Computed values

compound & space group & experimental value & functional & remark & calculated band gap [eV] \\
\hline
Zr2GaN & P63/mmc & - & r²SCANh & - & 0.0 \\
monoclinic Gd$_2$MoO$_6$ & - & band gap = 3.28 eV (powder, absorption edge from reflection spectrum) & r²SCAN+rVV10 & - & 2.4 \\
Cu$_{16}$Si$_8$PoSe$_{16}$S$_7$ & Pm & - & r²SCANh & - & 1.7 \\
Bi2Sn2Se5 & P-3m1 & - & HSE06+D3 & - & 0.4 \\
Tb2PbTe4 & #62 & Tb2PbTe4 (phase not stated): band gap = 0.49 eV & HSE06 & 4f levels left out & 1.5 \\
LiInSiO$_4$ olivine & - & - & HSE06 & - & 5.1 \\
CdAsP & Pna21 & - & HSE06+D3 & - & 2.0 \\
In$_8$GeSi$_7$O$_{28}$ & Cm & - & B3LYP & - & 4.7 \\
Sc$_4$PS$_3$ & I4/mmm & - & r2SCAN & - & 0.0 \\
Li$_4$Sn$_3$O$_8$ & P4$_1$32 & - & DD-RSH-CAM with spin-orbit coupling & - & 6.4 \\
BaLa$_2$O$_4$ & Pnma & - & HSE06 & - & 4.5 \\
ScIn$_{15}$Te$_8$Se$_{16}$ & Cm & - & HSEsol & - & 2.2 \\